- MgMnTe2 [Cm, No. 8], ε_[001] = +0.75%, uniaxial: DFT-PBEsol V/N 31.5 Å³/atom
- Cu6Hg3As4S12 [R3, No. 146], ε_[0001] = +3%, uniaxial: DFT-PBEsol V/N 20.1 Å³/atom; vs measured: unstrained Cu6Hg3As4S12 (R3): volume = 20.31 Å³/atom (diffraction)